HSE06 gives orthorhombic calcium orthogermanate (Ca2GeO4) in Pnma a theoretical band gap of 5.50 eV. GW (G0W0 from HSE06) predicts that CaPo in Fm-3m (start: HSE06) has a theoretical band gap of 2.90 eV. HSE06 gives CrAlMgO4 spinel in Imma a theoretical band gap of 5.20 eV. GW (G0W0 from r2SCAN) predicts that tetragonal Ga2GeSe in I-42d (start: r²SCAN) has a theoretical band gap of 1.24 eV. PBEsol predicts that cubic Th31Yb in Pm-3m has a theoretical band gap of 0.00 eV. HSE06 predicts that triclinic TaTiSbO6 in P-1 has a theoretical band gap of 3.70 eV. r2SCAN+rVV10 predicts that tetragonal SnNi6TeSe in I4mm has a theoretical band gap of 0.00 eV. HSE06 predicts that wurtzite-derived magnesium germanium nitride has a theoretical band gap of 4.15 eV. When MgGeN2 (Pna21) is measured, the band gap is 4.28 eV (film, optical transmittance). r²SCAN gives Li2NbO3 in Immm a theoretical band gap of 0.00 eV. HSE06 predicts that hexagonal CuKTe in P63/mmc has a theoretical band gap of 1.74 eV. G0W0 with spin-orbit coupling gives rhombohedral AuNa3Se2 in R-3c a theoretical band gap of 3.69 eV. HSE06 gives cubic MoCaSrBaO6 in F-43m a theoretical band gap of 3.52 eV. r²SCAN predicts that orthorhombic Al3Cu5 in Cmmm has a theoretical band gap of 0.00 eV. r²SCAN gives monoclinic Nb2Se in C2/m a theoretical band gap of 0.00 eV. an optimally tuned hybrid with spin-orbit coupling predicts that monoclinic Sr6P3N in P21/c has a theoretical band gap of 1.85 eV. HSE06 predicts that monoclinic HfTeO5 in Cc has a theoretical band gap of 3.07 eV.